According to MS2, triclinic CuWO4 has a calculated VBM–CBM gap of 1.5 eV. Experimentally, CuWO4 (P-1) has a band gap of 2.3 eV. According to OFR2, Pd3P2S8 (P-3m1) has a calculated VBM–CBM gap of 1.6 eV. In experiments on Pd3P2S8 (P-3m1), the band gap is 2.2 eV.